According to HSE06, MgZn2Sc2O6 in R3m (on the lattice of MgZn2In2O6) has a calculated minimum direct band gap of 4.002 eV. At the mTASK level, SrPb3S4 in R-3m shows a calculated minimum direct band gap of 2.251 eV. At the HSE06+D3(BJ) level, Si3GeTe4I4 in P1 (biaxially strained by -2.25% in the (010) plane) shows a calculated minimum direct band gap of 1.256 eV, a total energy per atom referenced to zero strain of 4.248 meV per atom and an average in-plane normal stress (+ tensile, − compressive) of -0.991 GPa. According to HSE06, alpha-GeS (shear strain of +4.5% between the [010] and [100] directions) has a calculated minimum direct band gap of 1.734 eV. In the lab, unstrained GeS (Pnma) shows a smallest direct gap of 1.6 eV (single crystal, room-temperature absorption). According to HISS, ordered Mg0.4Cd0.6S in Imm2 (biaxially strained by -1% in the (100) plane) has a calculated minimum direct band gap of 3.315 eV. At the HISS+SOC level, Tl2SnCd2Te4 in C2/m shows a calculated minimum direct band gap of 1.466 eV and an orientationally averaged effective hole mass (harmonic average) of 0.296 m_e. At the PBE0 level, Pt2P3N in P21 (-4.5% uniaxial strain along [010]) shows a calculated minimum direct band gap of 1.940 eV. According to HSE06, InPO4 in Cmmm (+5.4% shear strain between [010] and [100]) has a calculated minimum direct band gap of 3.198 eV, a total energy per atom referenced to zero strain of 4.702 meV per atom and a shear stress component of 2.912 GPa. According to HSE06, BaAsPN4 in Cc has a calculated minimum direct band gap of 4.024 eV. According to HSE06, Na2KAt3 in P-3m1 has a calculated minimum direct band gap of 3.507 eV. According to BLYP+D3(BJ), InGa2Al2P5 in I-4m2 (fixed InGa2Al2As5 cell) has a calculated minimum direct band gap of 1.049 eV. At the M06-SX level, Mg2CdZnO4 in P-4m2 (+0.5% uniaxial strain parallel to [001]) shows a calculated minimum direct band gap of 3.179 eV.